Simulation summary

wurtzite indium phosphide(112̄0) surface, 4.2 Å film
functional: r2SCAN meta-GGA
theoretical smallest valence-to-conduction band gap at the same k-point: 2.314 eV
observed: InP (P63mc): band gap 1.42 eV (nanostructure, 300 K, photoluminescence)